- ordered Sn0.25Si0.75C (space group P-43m), -3.6% axial strain along [111] at fixed cross-section: LDA (remark: without LO-TO splitting) top zone-centre optical mode 834 cm^-1
- ordered Cd0.5Zn0.5Te (space group P3m1): PBE V/N 32.8 Å^3/atom
- Nb1 O6 Ru1 Sr2 (space group P4/mmm), (001) in-plane biaxial strain of +1%: PBE (remark: doubtful) DOS spin polarization near EF -48.75 %
- K5AuCSe (space group R3m): PBE formation energy -0.01 eV/atom
- O3-LiCoO2: PBE (remark: without LO-TO splitting) top zone-centre optical mode 569 cm^-1; vs measured: highest zone-centre phonon = 595 cm⁻¹ (rhombohedral layered, Raman spectroscopy)
- Nb1 Ti5 (space group Pmm2): PBEsol density of electronic states g(E) within roughly 0.2 eV on either side of the Fermi level 1.196 states/eV per atom
- ordered Sr0.5Ca0.5 (space group P4/mmm): PBEsol calculated Eg 0.00 eV
- ordered Hg0.5Zn0.5Te (space group R3m): r2SCAN (remark: doubtful: it includes the strain energy of another functional's geometry) formation energy -0.35 eV/atom
- Al6Se5S, sheet: HSE06@PBE calculated direct band gap 2.766 eV
- Cd1 Te3 Zn2 (space group P3m1), +2% [1-100] uniaxial strain: bond-order (force field) V/N 29.7 Å^3/atom
- wurtzite GaP (space group P63mc): PBE second-order elastic constant C33 174.0 GPa, second-order elastic constant C44 41.13 GPa, Poisson's ratio (Voigt–Reuss–Hill average) 0.231, Vickers hardness (empirical model) 7.567 GPa, polycrystalline P-wave velocity 5.984 km/s, transverse wave speed cT in a polycrystalline solid 3.538 km/s; vs measured: GaP (F-43m): longitudinal speed of sound = 6.32 km/s (298 K), transverse speed of sound = 3.75 km/s; GaP (zincblende, F-43m): Poisson's ratio = 0.307, Knoop hardness = 9.45 GPa
- NiAs-type AuSn, +1% [1-100] uniaxial strain: PBE calculated Eg 0.00 eV; vs measured: unstrained AuSn (B8_1, P63/mmc): band gap = 0 eV (a metal, no gap)
- Co1 Pd1 (space group Pm-3m): PBEsol net magnetization 1.13 μB/atom; vs measured: Co1 Pd1 (phase not stated): saturation moment per atom = 1.16 μB
- Fe (space group I4/mmm): PBEsol density of electronic states g(E) within roughly 0.4 eV on either side of the Fermi level 1.286 states/eV per atom, maximum spin magnetic moment on a single atom 1.366 Bohr magnetons; vs measured: Fe (γ (fcc)): ordered moment = 0.7 μB (for Fe, precipitates in fcc copper, 1.5-4.6 K, neutron diffraction)
- CdI2-type HfSe2, (0001) in-plane biaxial strain of -4.5%: PBE+D3(BJ) V/N 22.5 Å^3/atom
- Ba1 O1 Se1 Zn1 (space group Pm), (001) in-plane biaxial strain of +1.5%: PBE cell parameter a 7.331 Å, b-axis lattice constant 3.900 Å, c lattice constant 13.15 Å, crystallographic density Dx 5.261 g cm⁻³, mean nearest-neighbor separation 2.270 Å, minimum first-shell distance around Zn 1.882 Å